Simulation summary

r²SCAN+rVV10 predicts that Cs3Mg2PaS6 [C2/m] has a formation energy of -1.69 eV per atom.
r2SCAN meta-GGA predicts that Y3Ir3Zn [Cmcm] has a reflectance at 450 nm of 47 %, a reflectance at 550 nm of 50 %, a reflectance at 633 nm of 54 % and a reflectance at 650 nm of 56 %.
r2SCAN meta-GGA gives Pd2Au3In2 [C2/m, No. 12] an abs(CQ) for In of 84.3 MHz and a highest pure quadrupole resonance frequency of indium of 13.1 MHz.
r²SCAN+rVV10 gives Sr3AlP3 [Cmce, No. 64] a me*[001] of 0.50 m_0, an electron effective mass along b of 0.66 m_0 and an electron effective mass along a of 0.87 m_0.
r²SCAN+rVV10 predicts that LaInGeSe4 [P21, No. 4] has a m*h (∥ [10−1]) of 0.35 m_0, a m*h (13° off [101]) of 1.3 m_0 and a mh* along b of 5.1 m_0.
r2SCAN meta-GGA predicts that Ti4Ag3 [I4/mmm] has an interband imaginary permittivity ε″ at 0.5 eV of 46, an interband imaginary permittivity ε″ at 0.75 eV of 35, an interband imaginary permittivity ε″ at 1 eV of 28, an interband imaginary permittivity ε″ at 1.25 eV of 33, an interband imaginary permittivity ε″ at 1.5 eV of 32 and an interband imaginary permittivity ε″ at 2 eV of 28.
r²SCAN+rVV10 gives Bi3AlS6 [Cmc21] an incompressibility of 61 GPa.
r2SCAN meta-GGA predicts that Ti2MoSi2 [P4/mbm, No. 127] has a L* (CIELAB colour) of 77, a CIE 1976 a* coordinate of 0.00, a CIELAB yellow-blue coordinate b* of -2 and a CIELAB chroma C* of 2.
HSE06 hybrid DFT predicts that TlV5Se8 [Cm, No. 8] has a calculated bandgap of 0.83 eV.
r2SCAN meta-GGA predicts that Hf2PdAu3 [P4mm, No. 99] has an elastic shear modulus of 65.9 GPa, a Young's modulus E of 176 GPa, a Poisson's ratio ν of 0.33, a calculated density of 16.3 g cm⁻³, a K of 175 GPa and an A^U of 1.8.
r2SCAN meta-GGA predicts that BaZn2Ga2 [P4/nmm, No. 129] has a ⟨q_Bader⟩(Ba) of 1.21 e, a ⟨q_Bader⟩(Zn) of -0.23 e and a ⟨q_Bader⟩(Ga) of -0.37 e.
r2SCAN meta-GGA predicts that Mn2PdPt5 [Pbam, No. 55] has a Bader volume averaged over Mn sites of 9.7 Å3, a Bader volume averaged over Pd sites of 14.8 Å3 and a Bader volume averaged over Pt sites of 17.0 Å3.
r2SCAN meta-GGA gives La2Pd2Cu [C2/m, No. 12] an EFG Vzz (Cu) of 6.15 ×10²¹ V/m², an EFG asymmetry parameter η at the Cu site of 0.10, an abs(CQ) for Cu of 32.7 MHz and a highest pure quadrupole resonance frequency of copper of 16.4 MHz.
r²SCAN+U predicts that CuCrF6 [P-1, No. 2] has an E_hull of 0.0 meV atom⁻¹ and a calculated density of 4.08 g cm⁻³.
r2SCAN meta-GGA predicts that RbCuZrS3 [Cmcm, No. 63] has an EFG Vzz (Rb) of 3.94 ×10²¹ V/m², an EFG asymmetry parameter η at the Rb site of 0.71, an abs(CQ) for Rb of 12.7 MHz, a highest pure quadrupole resonance frequency of rubidium of 6.87 MHz, an EFG Vzz (Cu) of 0.78 ×10²¹ V/m² and an EFG asymmetry parameter η at the Cu site of 0.43.
r²SCAN shifted to the HSE06 gap gives CsRb(BH4)2 [P-3m1] a long-wavelength limit of the optical refractive index n∞ of 1.54, an ε∞ of 2.37, an optical constant n at 589 nm of 1.56, a long-wavelength Δn of 0.000, an optical anisotropy Δn (589 nm) of 0.000 and an Abbe number of 50.
r2SCAN meta-GGA gives Zr2NbRu [P4/mmm] an interband imaginary permittivity ε″ at 0.5 eV of 98, an interband imaginary permittivity ε″ at 0.75 eV of 51, an interband imaginary permittivity ε″ at 1 eV of 40, an interband imaginary permittivity ε″ at 1.25 eV of 27, an interband imaginary permittivity ε″ at 1.5 eV of 25 and an interband imaginary permittivity ε″ at 2 eV of 18.
r2SCAN meta-GGA predicts that NaFeSe2 [C2/c, No. 15] has a closest Fe–Se contact distance of 2.37 angstrom and a closest Na–Se contact distance of 2.91 angstrom.
r2SCAN meta-GGA gives W3Mo3B4 [Amm2, No. 38] an interband imaginary permittivity ε″ at 3 eV of 14 and an interband imaginary permittivity ε″ at 5 eV of 14.
r2SCAN meta-GGA gives Heusler TbPd2Sn a volume per atom of 19.3 Å³ per atom. In the lab, it shows a volume of 19.10 Å³/atom (diffraction).
r2SCAN meta-GGA predicts that Ga4Al3 [C2/m, No. 12] has a volume per atom of 17.5 Å³ per atom.
r2SCAN meta-GGA gives Ti3PtGa2 [P4/mmm, No. 123] an EFG Vzz (Ga) of -8.91 ×10²¹ V/m², an EFG asymmetry parameter η at the Ga site of 0.00, an abs(CQ) for Ga of 36.9 MHz and a highest pure quadrupole resonance frequency of gallium of 18.4 MHz.
r2SCAN meta-GGA gives Sc6MgSb2 [P-62m, No. 189] a ħω_p of 1.99 eV, a r.m.s. Fermi speed of 2.20 ×10⁵ m/s, a ρλ of 30.0 ×10⁻¹⁶ Ω m², a minimum plasma frequency of 1.46 eV, a maximum plasma frequency of 2.76 eV and an electrical resistivity times electron mean free path (ρ·λ) for transport along the best axis of 16.5 ×10⁻¹⁶ Ω m².
r2SCAN meta-GGA predicts that VWPt4 [P4/mmm] has a closest V–Pt contact distance of 2.68 angstrom and a closest W–Pt contact distance of 2.74 angstrom.
r2SCAN meta-GGA gives YTiRu2 [P4/mmm, No. 123] a formation energy of -0.51 eV per atom.
r²SCAN+rVV10 predicts that AgInSnSe3 [Cmcm, No. 63] has a hole effective mass along [001] of 0.33 m_0, a mh* along b of 0.56 m_0 and a mh* (∥ a) of 0.94 m_0.
r²SCAN+U+rVV10 gives RbCuVCl6 [C2] a m*_DOS (electrons) of 5.9 m_0, an effective density of states for electrons at T = 300 K of 3.6e+20 per cm³, an energy distance to the next-lowest conduction band with the same spin orientation of 0.53 eV, a separation between Ec↑ and Ec↓ of 1.84 eV, an effective mass of holes of 14 m_0 and a density of states effective mass of holes of 8.1 m_0.
r²SCAN+rVV10 predicts that SrSnSb2 [I4/mcm] has a Sb 5p-band center vs. EF (occupied states) of -2.16 eV.
r2SCAN meta-GGA predicts that Cu5Ge [C2/m] has a spectral width of the indefinite-permittivity range of 0.00 eV and an average interband contribution to Im(ε) in the 800–2500 nm range of 30.
r2SCAN meta-GGA gives Na2Si2O5 [P21/c, No. 14] an electron effective mass at 2° from the normal to the ab plane of 0.50 m_0 and an effective electron mass m*e (⊥ to that direction) of 0.51 m_0.
r2SCAN meta-GGA gives Hf2Se3 [C2/m, No. 12] an interband imaginary permittivity ε″ at 3 eV of 5.2 and an interband imaginary permittivity ε″ at 5 eV of 9.1.
r2SCAN meta-GGA predicts that Ba2Pt4CuSn3 [P-4m2, No. 115] has a tin 5s occupation number per atom of 1.6, a Sn 5s-band center vs. EF (occupied states) of -7.63 eV, a tin 5p occupation number per atom of 2.9 and a Sn 5p-band center vs. EF (occupied states) of -3.22 eV.